Simulation summary

With GGA-PBEsol, we obtain for RuRhNi in I4mm a (ρλ)_ab of 4.488 10⁻¹⁶ Ω m² and a bulk resistivity × MFP, c direction of 6.307 10⁻¹⁶ Ω m².

Calculations on NiAs-type AlP in P63/mmc (+1% biaxial strain in the (0001) plane) with r²SCAN (remark: without LO-TO splitting) yield a highest Γ-point phonon frequency of 458 cm-1.

With r2SCAN+rVV10, we obtain for LaInN2 in P4/mmm (at 12 GPa) (remark: doubtful) a mean Fermi speed of 3.211 10⁵ m/s.

With PET-OMat-S (machine-learned potential), we obtain for Al$_2$AsSb in Cm (-1.6% biaxial strain parallel to (100)) a mean atomic volume of 26.1 A^3/atom.

With GGA-PBEsol, we obtain for the vanadium tin oxide VSnO$_4$ in Cmmm (shear strain of +1.2% between the [100] and [001] directions) a N(E) within ~0.2 eV of E$_F$ of 0.316 states/eV per atom, a near-E$_F$ spin polarization of 99.99 %, a maximum atom-resolved spin moment of 1.000 Bohr magnetons, an E$_{strained}$ − E$_{unstrained}$ of 0.682 meV atom⁻¹ and a tangential stress of 1.648 GPa.

With GGA-PBEsol, we obtain for AgAuSn$_8$ intermetallic in C222 a formation energy per atom of -0.07 eV/atom.

Measurements on unstrained NaNbS2 (P63/mmc) find a volume of 17.81 Å³/atom (diffraction). Calculations on the sodium niobium sulfide NaNbS$_2$ in P6$_3$/mmc (-1.5% biaxial strain parallel to (11$\bar{2}$0)) with GGA-PBEsol yield a mean atomic volume of 17.1 A^3/atom.

With SevenNet-l3i5 (machine-learned potential), we obtain for Sr4ScNbO8 in C2/m a bulk elastic modulus of 115 GPa.

With vdW-DF-C09, we obtain for AlB$_5$N$_6$ in Pm (remark: doubtful: it relaxed to a cell whose proportions differ from the given one's by over 8%) a calculated VBM–CBM gap of 1.61 eV.

Calculations on FePtNi intermetallic in P3m1 (-1% biaxial strain parallel to (0001)) with GGA-PBEsol yield a mean atomic volume of 12.4 A^3/atom.

With GGA-PBE, we obtain for MnFe$_2$PdNi$_8$ intermetallic in P4mm (uniaxial [001] strain of +0.75%) a mean atomic volume of 11.7 A^3/atom.

In the lab, YOF (R-3m) shows a band gap of 7.2 eV (powder). With HSE06@PBE, we obtain for trigonal YOF (starting from the R$\bar{3}$m structure) a calculated direct band gap of 6.786 eV.

Experiment gives CaTiO3 (Pnma) at ambient pressure a volume of 11.18 Å³/atom (diffraction). With LDA, we obtain for cubic CaTiO3 in Pm-3m (at 12 GPa) a mean atomic volume of 10.5 A^3/atom.

Calculations on Nb2S3Se in P-3m1 (P-3m1 order with 20% unlike pairs) with GFN1-xTB (tight binding) yield a N(E) within ~0.4 eV of E$_F$ of 1.020 states/eV per atom, a max. Γ phonon freq. (computed cell) of 346.0 cm-1 and an energy relative to the P3m1 ordering with 20% unlike pairs of -1.641 meV atom⁻¹.

With PET-OMAD-S (machine-learned potential), we obtain for AuAgSn intermetallic in R3m a mean atomic volume of 19.7 A^3/atom.

As measured, NbGa3 (I4/mmm) at ambient pressure has a volume of 15.65 Å³/atom (293 K, diffraction). Calculations on NbGa$_3$ intermetallic in I4/mmm (at 5 GPa) with GGA-PBE yield a mean atomic volume of 15.5 A^3/atom.

Calculations on the indium yttrium aluminum nitride InYAl$_4$N$_6$ in P3m1 with GGA-PBEsol yield a formation energy per atom of -1.13 eV/atom.

Experiment gives unstrained ZnSe (wurtzite, P63mc) a band gap of 2.8 eV (0 K, direct). With HSE06@PBE, we obtain for wurtzite ZnSe (uniaxial [0001] strain of +0.5%) a calculated VBM–CBM gap of 2.40 eV.

Experiment gives unstrained Zn2SiO4 (willemite, R-3) a band gap of 5.4 eV. With HSE06@PBE, we obtain for Zn$_2$SiO$_4$ in I$\bar{4}$2d (-1.5% biaxial strain parallel to (001)) a calculated direct band gap of 4.793 eV.

In the lab, InN (P63mc) shows a bulk modulus of 126 GPa (powder). Calculations on the indium nitride InN with PET-OMat-S+D3(BJ) (machine-learned potential) yield a bulk elastic modulus of 129 GPa.

With LDA, we obtain for the barium lead tin oxide Ba$_2$PbSnO$_6$ in Fm$\bar{3}$m a mean atomic volume of 14.4 A^3/atom.

With r²SCAN, we obtain for TaNb$_2$PO$_{10}$ in Pm a ⟨d⟩ from the P site to its 5 NNs of 1.634 Å.

With MACE-MPA-0 (machine-learned potential), we obtain for the strontium zirconium iron oxide Sr$_2$ZrFeO$_6$ in Fm$\bar{3}$m (uniaxial [110] strain of -1.6%) an E$_{strained}$ − E$_{unstrained}$ of 1.642 meV atom⁻¹ and a σ$_{uniaxial}$ (tensile > 0) of -2.534 GPa.

Experiment gives unstrained NiSi2 (Fm-3m) a volume of 13.17 Å³/atom (diffraction). With GGA-PBE, we obtain for fluorite-type NiSi$_2$ (uniaxial [001] strain of +2.4%) a mean atomic volume of 13.5 A^3/atom.

With r²SCAN, we obtain for Fe3CoPt4 in C2/m a N(E) within ~0.2 eV of E$_F$ of 0.495 states/eV per atom, a near-E$_F$ spin polarization of -43.03 % and a maximum atom-resolved spin moment of 3.313 Bohr magnetons.

Calculations on the zirconium tin sulfide ZrSn$_3$S$_8$ in R$\bar{3}$m (uniaxial [0001] strain of -2%) with RPBE yield a mean atomic volume of 25.2 A^3/atom.

With PET-OMat-S (machine-learned potential), we obtain for 2H-SiC in P63mc (started as wurtzite) a relative energy vs. the P3m1 polymorph of 7.25 meV atom⁻¹.

Calculations on the chromium molybdenum oxide CrMoO$_6$ in Imma (at 4.5 GPa) with rev-vdW-DF2 (remark: doubtful: the cell isn't fully relaxed) yield a mean atomic volume of 13.1 A^3/atom.

With PBE+U, we obtain for Mn$_2$FeB$_2$O$_6$ in Pnnm an a of 4.671 Å, a unit cell dimension b of 5.682 Å and a c-axis lattice parameter of 8.864 Å.

Calculations on IrRhNiAl$_3$ intermetallic in P4mm with GGA-PBEsol yield a calculated VBM–CBM gap of 0.00 eV.

With PBE+D3(BJ), we obtain for B$_2$NP in P3m1 (at 4 GPa) a volumetric strain of -5.939 %.

Calculations on a sheet of Nb2Se2STe (on the lattice of Mo2Se2STe) with HSE06 yield a calculated VBM–CBM gap of 0.00 eV.